First-principles data

C6H4F8N2O6 (P-1) by rVV10 → volume 10 Å³/atom [measured: volume = 11.69 Å³/atom (293 K, diffraction)]
rhombohedral aluminum zirconium carbide Al4Zr3C6 (R-3m) by SevenNet-l3i5 (machine-learned potential) → volume 12 Å³/atom [measured: Al4Zr3C6 (R3m): volume = 11.97 Å³/atom (diffraction)]
monoclinic ordered Cd0.2Zn0.8Se0.6Te0.4 (Cm) by HISS → volume 26 Å³/atom
Hf4O4TeS3 (Pmm2) by HSE06+D3 → volume 14 Å³/atom